Formula & Symmetry & System & Functional & Remark & Calculated smallest direct gap [eV] & expt. \\
\hline
GaAs & - & constrained to the GaP lattice & PBE0 & - & 2.914 & unstrained GaAs (F-43m): band gap 1.43 eV (bulk) \\
ordered CaZr$_{0.5}$Ti$_{0.5}$O$_3$ & P4/mmm & constrained to the Sr$_2$ZrTiO$_6$ lattice & revPBE & - & 1.980 & - \\
AlTlO$_2$ & Fd$\bar{3}$m & - & PBE+SOC & - & 1.740 & - \\
TiSiN2O & Cc & - & HSE06+D3(BJ)-ATM & - & 3.812 & - \\
Mg$_3$PSb & P3m1 & at 6 GPa & PBEsol & - & 0.871 & - \\
Cu$_2$CsBr$_3$ & Cmcm & constrained to the CsCu$_2$I$_3$ lattice & AM05 & - & 1.692 & unstrained Cu2CsBr3 (Cmcm): optical gap 3.89 eV (powder, photoluminescence excitation peak at room temperature) \\
Ge₃SSeTe & P3m1 & (112̄0)-plane biaxial strain: -2.25% & GLLB-SC & - & 0.761 & - \\
1T-SnS$_2$ & - & - & HSEsol & - & 2.532 & smallest direct gap 2.88 eV (CdI2 type (C6), direct transition, optical absorption) \\
NbNaSe$_2$ & P6$_3$/mmc & - & HSE06@PBE & - & 1.590 & - \\
ordered SnS$_{1.5}$Se$_{0.5}$ & P3m1 & -3.6% isotropic strain within the (0001) plane & HSE06@PBE & - & 1.699 & - \\
ZnSnPAs & Pmm2 & +1% uniaxial strain along [010], other dimensions held & revPBE+D3(BJ) & doubtful: the gap is so narrow that the bands may be crossed or inverted & 0.134 & - \\
SiC & P3m1 & -2.4% isotropic strain within the (10$\bar{1}$0) plane & HSE06@PBE & - & 3.824 & unstrained SiC (3C, F-43m): smallest direct gap 6.0 eV (298 K) \\
rock salt CaS & - & +2% strain along the [001] axis, no transverse cell relaxation & B3LYP & - & 4.792 & unstrained CaS (Fm-3m): smallest direct gap 5.3 eV \\
Al$_2$In$_2$S$_5$O & C2 & +1% strain applied along the [100] axis & HSE06@PBE & - & 1.683 & - \\
Na$_2$H$_2$OSe & Pm & at 8 GPa & PBE+D3(BJ) & - & 2.783 & - \\
Bi$_2$CaO$_4$ & Imma & - & GLLB-SC & - & 3.363 & - \\
GeSi2O6 & C2 & +0.75% uniaxial strain along [001] & HSE06@PBE & - & 6.670 & - \\
Li2ZnOSe & P4/mmm & - & PBE0 & - & 2.098 & - \\
Al$_2$GaSb$_2$As & P3m1 & - & mBJ & - & 0.272 & - \\
ordered Mg$_{0.5}$Cd$_{0.5}$Cl$_2$ & P2/m & - & GW (G0W0@PBE) & - & 6.132 & - \\
CaBrCl & P2/m & -1.2% isotropic strain within the (001) plane & PBE+D3(BJ) & - & 4.585 & - \\
ordered GeS$_{0.5}$Se$_{0.5}$ & - & 2D sheet, +2% in-plane biaxial strain & HSE06@PBE & - & 2.237 & - \\
Sc2Ge2Te5 & P-3m1 & - & PBE & - & 0.741 & - \\
InAlO$_3$ & R3c & -1.5% strain applied along the [11$\bar{2}$0] axis & HSE06@PBE & - & 4.301 & - \\
SnZrBa$_2$O$_6$ & P4/mmm & at 6 GPa & HSE06@PBE & - & 5.380 & BaZr0.5Sn0.5O3 (alloy, Pm-3m) at ambient pressure: band gap 4.2 eV (UV-vis diffuse reflectance at room temperature) \\
cubic TiPbO$_3$ & - & - & PBEsol & - & 1.561 & - \\
α-Sn$_2$P$_2$O$_7$ & - & -1.5% isotropic strain within the (001) plane & HSE06@PBE & - & 4.244 & - \\
ordered Si$_{0.75}$Ge$_{0.25}$O$_2$ & Pmm2 & constrained to the SnSi$_3$O$_8$ lattice & PBE & - & 2.461 & - \\
KNbO3 & Pm-3m & - & PBE0 & - & 4.287 & - \\
ordered Ge$_{0.5}$Si$_{2.5}$N$_4$ & Pm & +2.4% strain applied along the [001] axis & HSE06@PBE & - & 5.566 & - \\
BaZrS3 & P63/mmc & on the lattice of BaZrSe3 & HSEsol & - & 0.991 & unstrained BaZrS3 (Pnma): band gap 1.78 eV (powder, diffuse reflectance) \\
ordered Mg$_{0.5}$Zn$_{0.5}$O & I$\bar{4}$2d & +1% (100) biaxial strain, out-of-plane dimension fixed & HSE06@PBE & - & 3.717 & Mg0.5Zn0.5O (alloy, P63mc): band gap 4.5 eV (film) \\